Computed values

NH4HPI3 (P-1) by DFT (r2SCAN) → magnetic moment 0.0 μB per atom
rhombohedral LaRbO₂ (R3̄m) by DFT (PBE) → volume 20 Å³ per atom; vs observed: volume = 19.82 Å³/atom (diffraction)
rhombohedral Co₄FeMnTi₂ (R3m) by DFT (r2SCAN) → volume 12 Å³ per atom
rhombohedral Mn₂SeS (R3m), transition: Néel by r2SCAN fit to orders → Curie-Weiss temperature by the fit to orders -1124 K, magnon bandwidth by the fit to orders 54 meV